| Compound | Space group | System | Theory | Remark | Cell volume per atom [Å3/atom] | observed |
|---|---|---|---|---|---|---|
| ZrRuNiZn | #47 | - | PBEsol | - | 14.2 | - |
| ZrN | #189 | +1.2% biaxial strain in the (0001) plane | r2SCAN-L | - | 13.5 | unstrained ZrN (Fm-3m): volume 11.99 Å³/atom (diffraction) |
| MgZrIrCu | F-43m | - | r2SCAN | - | 16.3 | - |
| rhombohedral BaTiO$_{3}$ | - | - | HISS | - | 12.7 | volume 12.84 Å³/atom (diffraction) |
| Mg2GeO4 | Imma | - | PBEsol | - | 10.4 | Mg2GeO4 (Fd-3m): volume 10.01 Å³/atom (diffraction) |
| HgPd$_{2}$Cu$_{3}$ | #164 | - | TM | - | 13.8 | - |
| A15 Nb$_{3}$Au | - | - | PET-OMAD-S (machine-learned potential) | - | 17.3 | volume 17.56 Å³/atom (diffraction) |
| HgCu4 | I4/m | -1% uniaxial strain along [110] | PET-OMat-S (machine-learned potential) | - | 13.8 | - |
| Rb$_{4}$I$_{3}$BrF$_{4}$ | #38 | +1% uniaxial strain along [001] | MACE-MPA-0+D3(BJ) (machine-learned potential) | - | 29.2 | - |
| BaSr$_{3}$Bi$_{2}$O | #71 | - | MACE-MPA-0 (machine-learned potential) | - | 34.0 | - |
| SrRuZnH$_{6}$ | #160 | - | PBE0 | - | 10.8 | - |
| CaMg$_{2}$Se$_{3}$ | #71 | - | HSE06 | - | 22.3 | - |
| InScO$_{3}$ | #161 | - | PET-MAD-S 1.6 (machine-learned potential) | - | 12.2 | - |
| Ti$_{4}$S$_{3}$O$_{3}$ | #5 | - | r2SCAN | doubtful | 14.7 | - |
| KNbO3 | P4mm | -2% uniaxial strain along [001] | HSE06 | - | 12.8 | unstrained KNbO3 (P4mm): volume 12.98 Å³/atom (diffraction) |
| Al3AsSb2 | I-4m2 | - | r2SCAN | - | 27.2 | - |
| InGa$_{5}$N$_{3}$As$_{3}$ | #156 | - | PBEsol | - | 17.3 | - |
| Sc$_{6}$Sn$_{2}$C | #225 | - | r2SCAN | - | 20.7 | - |
| γ′-Ni3Al | Pm-3m | +0.8% biaxial strain in the (001) plane | r2SCAN+rVV10 | - | 10.9 | - |
| Sn$_{3}$GeS$_{2}$Se$_{6}$ | #156 | - | optB88-vdW | - | 25.6 | - |
| HfRhPdAg | #47 | - | optPBE-vdW | - | 16.5 | - |
| CsO3 | P21 | - | r2SCAN+rVV10 | - | 18.8 | - |
| Rh$_{7}$Co | #225 | - | HISS | not the ground state | 13.4 | - |
| Pb$_{2}$ZrTaO$_{6}$ | #160 | - | PBEsol | - | 13.8 | - |